First-principles data

* monoclinic Zn2Li3SbO6 (C2/m): HSE calculated band gap 4.55 eV
* orthorhombic Pt4Pd3 (Immm): r²SCAN calculated band gap 0.00 eV
* orthorhombic ordered MgTe0.75Se0.25 (Pmm2): HSE06+D3 calculated band gap 2.98 eV
* rhombohedral Ga2Zn2O5 (R3m): r²SCAN calculated band gap 1.73 eV
* tetragonal Cd4TeSe2S (I-42m): DD-r²SCANH with spin-orbit coupling calculated band gap 1.78 eV
* triclinic Zr5Mg2O12 (P-1): G0W0 with spin-orbit coupling calculated band gap 6.28 eV
* orthorhombic CoZr3N (Cmcm): HSE calculated band gap 0.00 eV
* trigonal InNi8Tl7Na8F48 (P312): HSE calculated band gap 4.03 eV
* trigonal Zn2BaAs2 (P-3m1): HSE calculated band gap 0.95 eV [observed: Zn2BaAs2 (tetragonal ThCr2Si2-type (beta), I4/mmm): band gap = 0.23 eV (ceramic, four-probe dc conductivity)]
* In8ZrSi7O28 (Cm): B3LYP calculated band gap 4.64 eV
* orthorhombic Ga2CuLu (Cmcm): r²SCAN calculated band gap 0.00 eV
* spinel Sc2CdS4: DD-r²SCANH with spin-orbit coupling calculated band gap 2.28 eV [observed: band gap = 2.3 eV (spinel)]
* monoclinic Ni2NaO4 (P2/m): r²SCAN calculated band gap 0.48 eV
* orthorhombic CdHgTeS (I2_12_12_1): HSE calculated band gap 0.84 eV
* rhombohedral MgB9N (R-3m): HSE calculated band gap 2.39 eV
* Sm3Ru (Pnma): r²SCAN (remark: 4f levels left out) calculated band gap 0.00 eV